Computed values

At the GGA-PBEsol level, HfO6SnZn2 (R3) ((0001) plane strained biaxially by -2%) shows a strain energy of 9.722 meV atom⁻¹.
At the PBE+D3(BJ) level, Ga4SSe2Te (P3m1) (P3m1 ordering, 12% unlike pairs) shows a relative energy vs. the P3m1 ordering with 25% heteroatomic pairs of -0.125 meV atom⁻¹.
According to GGA-PBE, GaIn2N4Sb (Cm) has a volume per atom of 15.5 Å^3/atom.
According to GGA-PBE, zinc-blende GaAs (F-43m) has an E_f of -0.37 eV/atom. In experiments on it, the formation enthalpy is -71 kJ/mol (298 K).
According to GGA-PBEsol, Cl9In5 (R-3c) ((0001) plane strained biaxially by -2.4%) (remark: doubtful: the k-points may have missed a band edge, or a crossing of bands) has an electron effective mass of 0.73 m_e.
According to GGA-PBE, Al3As4In2Sb (Cm) has an E_f of -0.32 eV/atom.
According to DFT-LDA, InGaP2 (P3m1) (P3m1 order with 38% unlike pairs) has an E_f of -0.27 eV/atom.
According to GGA-PBEsol, HfO9Pb3Ti2 (Cmm2) has a directionally averaged hole effective mass (harmonic mean) of 0.500 m_e.
According to r2SCAN meta-GGA, INPt2 (P-4m2) has a volume per atom of 18.9 Å^3/atom.
According to r2SCAN meta-GGA, AgCo (P-6m2) has a net magnetic moment μ of 0.91 μB/atom.
At the GGA-PBE level, P4Pb3TaZn (P-43m) (external pressure of 8 GPa) shows a volume per atom of 25.0 Å^3/atom.
At the PBE0@PBE level, BiLiSeTe (Pmn2_1) shows a computed smallest valence-to-conduction band gap at the same k-point of 2.114 eV.
According to PBE+D3(BJ), HfMoS4 (P-6m2) (same cell size and shape as MoReS4) has an average DOS within approximately ±0.2 eV of the Fermi level of 0.164 states/eV per atom.
At the GGA-PBEsol level, CdIn4O8Zn (F-43m) (-0.75% strain applied along the [001] axis) shows a computed smallest valence-to-conduction band gap at the same k-point of 1.066 eV.
According to r2SCAN meta-GGA, β-manganese dioxide (P4_2/mnm) (remark: not the ground state) has a largest on-site spin moment of 2.807 Bohr magnetons. When it is measured, the ordered moment is 2.34 μB (for Mn).
At the GGA-PBEsol level, Cu3PS2Se2 (C2) (+6.75% shear strain between [100] and [010]) (remark: without LO-TO splitting) shows an ω_max(Γ) of 441 cm-1.
According to r2SCAN meta-GGA, an isolated sheet of Ga6SSe2Te3 (uniaxial strain of +6% parallel to the shortest primitive vector, no Poisson relaxation) (remark: doubtful) has an E_vac − E_VBM of 5.92 eV.
At the GGA-PBEsol level, SrTiO3 (Pm-3m) (at 20 GPa) (remark: without LO-TO splitting) shows an ω_max(Γ) of 650 cm-1. When SrTiO3 (cubic perovskite, Pm-3m) at ambient pressure is measured, the highest zone-centre phonon is 544 cm⁻¹ (single crystal, 300 K, infrared ellipsometry).
According to GGA-PBEsol, MgS3Zn2 (Imm2) has a directionally averaged hole effective mass (harmonic mean) of 0.447 m_e.
According to GGA-PBE, Al4NiPtRu2 (Pm) has a density of 8.060 g/cc, an average nearest-neighbor distance of 2.510 Å, a lattice constant a of 6.203 Å, a unit-cell edge length b of 2.888 Å, a c-axis length of 6.485 Å and a conventional unit-cell parameter β of 90.01 deg.
At the r2SCAN meta-GGA level, Ti3Nb3Al2C4 (P3m1) shows an average DOS within approximately ±0.4 eV of the Fermi level of 0.304 states/eV per atom.
According to DFT-LDA, Co3NiSi4 (R3) ((11-20) plane strained biaxially by -2%) has an average DOS within approximately ±0.2 eV of the Fermi level of 0.372 states/eV per atom, a strain energy of 11.91 meV atom⁻¹ and a mean in-plane stress σ∥ (positive = tensile) of -9.429 GPa.
At the GGA-PBEsol level, silica (SiO2) (Ima2) ((001) plane strained biaxially by +0.8%) shows an electron effective mass of 0.61 m_e. Experiment gives SiO2 (amorphous) an electron mass of 0.5 m_e (film, tunnelling effective mass, thermally grown thin oxide, Fowler-Nordheim tunnelling).
At the GGA-PBEsol level, ordered Hf0.6Zr0.4O2 (R-3m) (external pressure of 12 GPa) shows a computed electronic band gap of 3.58 eV.